DFT results

Ta2NbN3 (Amm2) by r2SCAN → D(E) averaged from about 0.4 eV below to about 0.4 eV above EF 0.065 states/eV per atom
tetragonal RhCuNi₂Pd₂ (I4mm, No. 107) by PET-OMat-S (machine-learned potential) → G_VRH 67.61 GPa, polycrystalline Young's modulus (Hill) 179.4 GPa, maximum zone-centre phonon frequency ω_max of the modelled cell 244.1 1/cm, mixing energy relative to RhNi₃Pd₂ and RhCu₃Pd₂ in the P4/mmm structure -3.628 meV/atom, Poisson's ratio (Hill) 0.327, isotropic aggregate VP 5.008 km/s
monoclinic RbBe₂F₅ (C2, No. 5) by HSE06 → calculated width of the largest electronic gap close to EF 9.312 eV, calculated E_LUMO − E_HOMO 9.312 eV
alpha-FeSi₂ by MACE-MPA-0 (machine-learned potential) → formation energy -0.39 eV per atom [experimental value: formation enthalpy -77.8 kJ/mol (tetragonal)]
monoclinic WMoS₂Te₂ (P2/m, No. 10), nanosheet, 2 layers by rVV10 → electron affinity (EA) 5.01 eV
tetragonal La₂Pt₃HfGe₄ (P-4m2, No. 115), substitutional aluminum on the platinum site (4-fold site), 8.33% Al by PBEsol → D(E) averaged from about 0.4 eV below to about 0.4 eV above EF 0.397 states/eV per atom
tetragonal Cs₂GeBr₄ClI (I4mm, No. 107) by LDA (remark: doubtful: it includes the strain energy of another functional's geometry) → formation energy -1.40 eV per atom
hexagonal Au₃Zn (P-6m2, No. 187), (11-20) surface, 7.3 Å film by HSEsol → vacuum work function 4.70 eV
tetragonal Ta₄In (I4/m, No. 87), (001) surface, 3.5 Å film by PBEsol (remark: doubtful) → D(E) averaged from about 0.2 eV below to about 0.2 eV above EF 1.005 states/eV per atom
U2BiN2 (I4/mmm) by LDA → D(E) averaged from about 0.2 eV below to about 0.2 eV above EF 1.805 states/eV per atom, spin polarization near the Fermi level 96.27 %, max. atomic spin moment ms 1.171 Bohr magnetons
hexagonal La2O3 (P-3m1) by LDA → calculated E_gap 3.75 eV [experimental value: band gap 5.4 eV (single crystal, optical absorption edge)]
rhombohedral AgCrTe₂ (R-3m, No. 166), (11-20) surface, 5.9 Å film by MGGAC → D(E) averaged from about 0.2 eV below to about 0.2 eV above EF 0.189 states/eV per atom, spin polarization near the Fermi level 98.55 %, max. atomic spin moment ms 3.621 Bohr magnetons
rhombohedral Ba₃SrPt₃ (R-3, No. 148) by PBEsol → bulk modulus K 35 GPa
monoclinic Sr₂Cu (C2/m, No. 12) by SevenNet-l3i5 (machine-learned potential) → lowest optical-branch frequency at the BZ center (negative for an imaginary mode) 51.16 1/cm
BiSb₃S₃Te₃, substitutional tin on the bismuth site in a sheet, 1 in 4 by MS0 → vacuum work function 5.00 eV
tetragonal Ba₈AgAs₅ (I-4, No. 82), neutral silver on the arsenic site (site 1 of 2), 28-atom cell by vdW-DF-C09 (remark: doubtful: the moment doesn't fit the electron count, so bands are partly filled on this k-mesh) → net magnetic moment of the simulation cell (spin only) 0.914 Bohr magnetons, max. atomic spin moment ms 0.077 Bohr magnetons